Ca2Ge7O16 (space group #117), T = 600 K | DFT-r2SCAN | phonon frequency below which 50% of the heat is carried: 85 1/cm | phonon frequency below which 90% of the heat is carried: 319 1/cm
C10H12Nd2O14 (space group P-1) | r2SCAN+rVV10 and r2SCAN | Fröhlich electron-phonon coupling parameter for holes: 7.83 | mean longitudinal optical phonon energy: 51 meV
La2Si2O7 (space group C2/m), holes | HSE06 + SOC | thermopower at 900 K for a doping level of 1e+18 cm⁻³: 833 μV/K | thermopower at 900 K for a doping level of 1e+19 cm⁻³: 635 μV/K | thermopower at 900 K for a doping level of 1e+20 cm⁻³: 437 μV/K | thermopower at 900 K for a doping level of 1e+21 cm⁻³: 243 μV/K
AgBiP2S6 (space group P-1), at 300 K | r2SCAN+rVV10 | intragrain lattice thermal conductivity along a for a grain size of 100 nm: 0.67 W/m-K | κ_L along b in a single 100 nm grain: 0.50 W/m-K | intragranular κ_lat along the c axis (grain size 100 nm): 0.64 W/m-K
Nb2Se9 (space group #2), T = 300 K | r2SCAN+rVV10 | median speed of the phonons responsible for heat conduction along the easiest heat-flow direction: 1.6 km s⁻¹ | median τ of heat-carrying phonons along the κ_max direction: 13 ps
Ni8N (space group #225) | DFT-PBEsol | current-weighted MFP at 300 K: 4.8 nm | transport spin polarization P (majority minus minority): 7 %
MgAl2SiN4 (space group #121) | DFT-r2SCAN | average phonon frequency of the Mg atoms: 358 1/cm | average phonon frequency of the Al atoms: 431 1/cm | average phonon frequency of the Si atoms: 528 1/cm | average phonon frequency of the N atoms: 627 1/cm
NbSbF10 (space group #2) | r2SCAN+rVV10 | volume: 14 Å³ per atom; vs experimental value: volume = 15.69 Å³/atom (diffraction)
RbZnBP2O8 (space group P-1), at 300 K | DFT-r2SCAN | intragrain lattice thermal conductivity along a for a grain size of 100 nm: 1.6 W/m-K | κ_L along b in a single 100 nm grain: 0.94 W/m-K | intragranular κ_lat along the c axis (grain size 100 nm): 1.2 W/m-K
Tl3PO4 (space group P63) | DFT-r2SCAN | elastic stiffness constant C11: 21.0 GPa | elastic stiffness constant C12: 3.9 GPa | elastic stiffness constant C13: 12.4 GPa | elastic stiffness constant C33: 38.9 GPa | elastic stiffness constant C44: 16.4 GPa
Gd6MoO12 (space group #148) | DFT-r2SCAN | average phonon frequency of the Gd atoms: 137 1/cm | average phonon frequency of the Mo atoms: 246 1/cm | average phonon frequency of the O atoms: 400 1/cm
Ag2Mn2TaS6 (space group #12) | DFT-r2SCAN (remark: has imaginary modes; may be too low, without LO-TO splitting) | highest lattice vibrational frequency: 376 1/cm
HfTi2S6 (space group #162) | r2SCAN+rVV10 | average phonon frequency of the Hf atoms: 108 1/cm | average phonon frequency of the Ti atoms: 196 1/cm | average phonon frequency of the S atoms: 258 1/cm
Ge2SiS4 (space group #14) | r2SCAN+rVV10 and r2SCAN | Fröhlich electron-phonon coupling parameter for holes: 2.72 | polaron binding energy E_p (holes): 78 meV | polaron mass for holes: 4.3 m_e | mean longitudinal optical phonon energy: 27 meV
ordered Cd0.875Zn0.125Te (space group #216), free holes | HSE06 + SOC | thermopower at 300 K for a doping level of 1e+18 cm⁻³: 468 μV/K | thermopower at 300 K for a doping level of 1e+19 cm⁻³: 274 μV/K | thermopower at 300 K for a doping level of 1e+20 cm⁻³: 107 μV/K | thermopower at 300 K for a doping level of 1e+21 cm⁻³: 28 μV/K
ThSi2-type YSi2 (space group I41/amd), at 300 K | DFT-r2SCAN (remark: metallic, and in good metals electrons carry most of the heat; the lattice part leaves out scattering by electrons, so may be too high) | carrier thermal conductivity LσT at 300 K calculated with PBEsol: 27 W/m-K | κ_lat: 3.0 W/m-K | isotopically pure lattice thermal conductivity: 3.0 W/m-K | κ_ph with boundary scattering for 100 nm grains: 2.6 W/m-K | lattice thermal diffusivity: 1.5 mm²/s | ρc_v: 1.94 MJ/(m³ K) | specific-heat-weighted anharmonic phonon linewidth in percent of frequency: 2.9